* barium iron tantalate [P4/mmm]: r2SCAN+U bulk modulus 162 GPa
* Sc3Zr5N8 [R-3m]: DFT (r2SCAN) bulk modulus 244 GPa
* Ir4ThCsGe4 [P4/mmm]: DFT (r2SCAN) bulk modulus 68 GPa
* Cr3Si-type Nb3Sb: DFT (r2SCAN) bulk modulus 180 GPa
* Mn5SiB2 [I4/mcm]: DFT (r2SCAN) bulk modulus 164 GPa
* GeSe [Cmcm]: r2SCAN+D4 bulk modulus 26 GPa [experimental value: GeSe (Pnma): bulk modulus 37.9 GPa]
* FeAl7BAs9O36 [C2]: r2SCAN+U bulk modulus 38 GPa
* Ir3PtPb4O14 [R-3m]: DFT (PBEsol) bulk modulus 173 GPa
* SnGe4Si5 [I-4]: DFT (r2SCAN) bulk modulus 80 GPa
* NiCa3P2 [Pnma]: DFT (r2SCAN) bulk modulus 60 GPa
* WTaTiC3 [P3m1]: DFT (r2SCAN) bulk modulus 325 GPa
* Mo2SiSe2S4 [P21/c]: DFT (r2SCAN) bulk modulus 24 GPa